Q: What does r²SCAN give for α-Zr in P63/mmc (remark: doubtful)?
A: The average Fermi velocity is 3.440 10⁵ m/s.

Q: What does PBE+D3(BJ) give for 2H-WSe2 in P63/mmc (at p = 1 GPa)?
A: The volume per atom is 19.5 Å³ per atom.
In the lab, WSe2 (P63/mmc) at ambient pressure shows a volume of 20.15 Å³/atom (diffraction).

Q: What does LDA give for YInF6 in P4/mmm (remark: without LO-TO splitting)?
A: The highest optical phonon frequency at Γ is 589 cm⁻¹.

Q: What does revTPSS give for ordered Zr0.5Ti0.5Ge0.5Si0.5S4 in I-4m2 (at p = 10 GPa) (remark: doubtful)?
A: The density of states N(E) averaged over approximately EF ± 0.4 eV is 0.333 states/eV per atom.